* ordered Cd0.6Zn0.4S0.8Se0.2 in R3m: revPBE+D3(BJ) volume 23.2 Å³/atom
* LaGdCuO4 in Cmcm: DFT (PBEsol) density of states within about 0.4 eV of the Fermi level 0.162 states/eV per atom, spin polarisation near the Fermi level 18.84 %, largest spin moment on one atom 6.764 μB, energy relative to the I4mm order 3.962 meV/atom
* moissanite-6H (carborundum), under biaxial strain of +1.5% in the (0001) plane: GFN1-xTB (tight binding) mean electron effective mass 0.61 m_e; vs experimental value: unstrained SiC (6H, P63mc): electron mass 0.61 m_e
* CdTiAs2 in R3m: DFT (PBEsol) density 5.154 g/cm³, mean distance to the nearest neighbour 2.460 Å, lattice constant a 4.284 Å, lattice constant c 18.86 Å, mean distance from the As site to its first shell of neighbours 2.859 Å
* TaInS2Se2 in Pm: PBE+D3(BJ) volume 23.4 Å³/atom
* ordered MoGe0.5Si1.5 in Amm2: DFT (PBE) (remark: doubtful) density of states within about 0.2 eV of the Fermi level 0.104 states/eV per atom
* In4Ga3As7 in R3m, R3m order with 29% unlike pairs: SevenNet-l3i5 (machine-learned potential) bulk modulus 51 GPa
* silicon dicarbide in P-3m1, under biaxial strain of +0.5% in the (0001) plane: optB86b-vdW calculated band gap 0.37 eV
* HgPbS2 in P-6m2: r²SCAN+rVV10 calculated band gap 0.00 eV
* Pd3CoGeSi3 in Pm, pressure: 8 GPa: PET-MAD-S 1.6 (machine-learned potential) volume 13.6 Å³/atom
* CoFe7 in Pmmm: DFT (PBE) (remark: doubtful) net magnetic moment 0.38 μB/atom
* MnTiSr2O6 in P4/mmm, under biaxial strain of +1.6% in the (001) plane: SevenNet-l3i5 (machine-learned potential) (remark: not the ground state) volume 12.2 Å³/atom
* SrBaRu2O6 in P4/mmm: revPBE density of states within about 0.2 eV of the Fermi level 0.455 states/eV per atom, spin polarisation near the Fermi level -1.11 %, largest spin moment on one atom 0.957 μB
* nickel monosilicide in P4/mmm: SCAN (remark: doubtful: it includes the strain energy of another functional's geometry) formation energy -0.29 eV/atom; vs experimental value: NiSi (Pnma): formation enthalpy -86.3 kJ/mol
* Na2PdH4 in I4/mmm: DFT (PBEsol) calculated band gap 2.15 eV
* ZnCo3C in Pm-3m: WC density of states within about 0.2 eV of the Fermi level 0.756 states/eV per atom, spin polarisation near the Fermi level -52.83 %, largest spin moment on one atom 0.373 μB
* ZrCoBi in F-43m, -0.5% uniaxial strain along [001]: MACE-MPA-0 (machine-learned potential) (remark: without LO-TO splitting) highest zone-center phonon frequency 224 cm-1
* SnHf3S8 in P2/m: SevenNet-l3i5+D3(BJ) (machine-learned potential) volume 21.8 Å³/atom
* Pb2TiSnO6 in Amm2: DFT (PBE) hole mass (harmonic mean over directions) 0.626 m_e
* Hf3Ge2 in P4/mbm, uniaxial [110] strain of +2.4%: DFT (PBEsol) density of states within about 0.2 eV of the Fermi level 0.685 states/eV per atom, energy relative to the unstrained cell 6.493 meV/atom, uniaxial stress, positive in tension 4.408 GPa
* MgCd2HgSe4 in Cm: DFT (PBEsol) hole mass (harmonic mean over directions) 0.169 m_e
* Lu2RhCoC2 in Pmmm, +1.5% biaxial strain in the (100) plane: DFT (PBE) density of states within about 0.2 eV of the Fermi level 0.578 states/eV per atom
* ScInN2 in P4/mmm: DFT (PBE) bulk modulus 178 GPa
* VTiO3 in R3c: DFT (r2SCAN) volume 10.3 Å³/atom
* ordered Hf0.5Ti0.5O2 in P2_1, under biaxial strain of -2.25% in the (001) plane: DFT (PBEsol) longest distance from Hf to its first shell of neighbours 2.224 Å
* Sn5Ge7Si4 in P3m1, +4.5% shear strain between [1-100] and [11-20]: DFT (PBEsol) energy relative to the unstrained cell 3.797 meV/atom, shear stress 1.119 GPa
* ordered In0.75Ga0.25P in P-43m: hybrid DFT (HSE06) calculated smallest direct gap 1.731 eV; vs experimental value: In0.75Ga0.25P (P63mc): band gap 1.6 eV (nanostructure, 10 K, photoluminescence assigned to band-to-band emission)
* AlAg2Li in Fm-3m: DFT (r2SCAN) lattice constant a 6.275 Å, density 6.713 g/cm³, mean distance to the nearest neighbour 2.717 Å; vs experimental value: a = 6.316 Å (diffraction)
* LiGd2Ge2Si in Pnnm: PBE+U largest spin moment on one atom 6.980 μB
* cubic perovskite barium metatitanate, under biaxial strain of -2% in the (001) plane: PET-OMat-S (machine-learned potential) volume 12.8 Å³/atom; vs experimental value: unstrained BaTiO3 (Pm-3m): volume 13.14 Å³/atom (298 K, diffraction)
* CrPO5 in P4/n: vdW-DF-cx mean electron effective mass 2.69 m_e
* ordered Sn0.3Ge0.7 in R3m, under biaxial strain of +1.5% in the (0001) plane: DFT (PBEsol) density of states within about 0.2 eV of the Fermi level 0.107 states/eV per atom, energy relative to the unstrained cell 4.542 meV/atom, mean in-plane stress, positive in tension 1.627 GPa